{"compound": "gallium niobate", "space_group": "P-4m2", "method": "GW (G0W0 from PBE)", "calculated electronic band gap [eV]": 3.56}
{"compound": "NbZr2TiO8", "space_group": "I-4", "method": "DFT (PBE)", "calculated electronic band gap [eV]": 0.00}
{"compound": "In3AlN4", "space_group": "Pmm2", "method": "PBE0@PBE", "calculated electronic band gap [eV]": 1.87}
{"compound": "anatase titanium dioxide", "system": "biaxial ε_∥ = +2%, (001) plane", "method": "PBE0", "calculated electronic band gap [eV]": 4.17, "expt.": "unstrained TiO2 (anatase, I41/amd): band gap = 3.3 eV"}
{"compound": "MgHgSe2", "space_group": "P3m1", "method": "GW (G0W0 from LDA)", "calculated electronic band gap [eV]": 0.60}
{"compound": "ZrNbO4", "space_group": "P2_1/m", "system": "constrained to the ZrTiO4 lattice", "method": "DFT (PBE)", "calculated electronic band gap [eV]": 0.00}
{"compound": "VWS2Se2", "system": "sheet, uniaxial strain ε_yy = +2%, y in-plane and ⊥ shortest lattice vector", "method": "DFT (PBEsol)", "calculated electronic band gap [eV]": 0.00}
{"compound": "Zr6VTe2", "space_group": "P-62m", "method": "DFT (PBEsol)", "calculated electronic band gap [eV]": 0.00}
{"compound": "In3GaO6", "space_group": "R3", "method": "PBEsol+D3(BJ)", "calculated electronic band gap [eV]": 1.29}
{"compound": "P-gold(I) bromide", "system": "biaxial ε_∥ = -1.2%, (001) plane", "method": "PBE+D3", "calculated electronic band gap [eV]": 1.40}
{"compound": "rock-salt rubidium fluoride", "system": "biaxial ε_∥ = -2%, (110) plane", "method": "HSE06@PBE", "calculated electronic band gap [eV]": 7.60, "expt.": "unstrained RbF (Fm-3m): band gap = 10.3 eV"}
{"compound": "Ti12Cd2TlSn", "space_group": "P-6m2", "system": "on the lattice of Ti12In2TlSn", "method": "DFT (PBEsol)", "calculated electronic band gap [eV]": 0.00}
{"compound": "LiMg14BiO16", "space_group": "P4/mmm", "method": "mBJ", "calculated electronic band gap [eV]": 3.31}
{"compound": "Ga2TeS", "space_group": "R-3m", "system": "biaxial ε_∥ = -1%, (10-10) plane", "method": "DFT-LDA", "calculated electronic band gap [eV]": 0.00}
{"compound": "MoSSe", "space_group": "P3m1", "method": "HSE06@PBE", "calculated electronic band gap [eV]": 0.98, "expt.": "MoSSe (P3m1): optical gap = 1.68 eV (film, 1 layer, photoluminescence)"}
{"compound": "LiAg3Br4", "space_group": "C2/m", "method": "HSE06 hybrid DFT", "calculated electronic band gap [eV]": 2.58}
{"compound": "ZnSiO3", "space_group": "Ibam", "system": "+3% biaxial strain in the (001) plane", "method": "optB88-vdW", "calculated electronic band gap [eV]": 3.35}
{"compound": "Na2BiSbO4", "space_group": "C2", "system": "C2 ordered phase, 100% dissimilar pairs", "method": "RPBE+D3", "calculated electronic band gap [eV]": 1.26}
{"compound": "Ge3SiC2", "space_group": "P3m1", "system": "pressurized to 2 GPa", "method": "GFN1-xTB (tight binding)", "calculated electronic band gap [eV]": 0.00}
{"compound": "Al3SbAs2", "space_group": "P3m1", "system": "+6.75% shear strain between [11-20] and [1-100]", "method": "HSE06@PBE", "calculated electronic band gap [eV]": 0.87}
{"compound": "HfZr2TiO8", "space_group": "Cmm2", "method": "r2SCAN meta-GGA", "calculated electronic band gap [eV]": 2.96}
{"compound": "silver chloride", "space_group": "F-43m", "system": "ε_[110] = +1%, uniaxial", "method": "HSE06@PBE", "calculated electronic band gap [eV]": 2.72, "expt.": "unstrained AgCl (Fm-3m): band gap = 3.25 eV (0 K, indirect)"}
{"compound": "W3MoS8", "space_group": "P-6m2", "system": "biaxial ε_∥ = -1.5%, (0001) plane", "method": "PBE0@PBE", "calculated electronic band gap [eV]": 1.99, "expt.": "Mo0.25W0.75S2 (alloy, P63/mmc): optical gap = 1.9 eV (1 layer, reflectance contrast at room temperature)"}
{"compound": "Cd4S3Se", "space_group": "Pm", "method": "HSE06@PBE", "calculated electronic band gap [eV]": 1.83}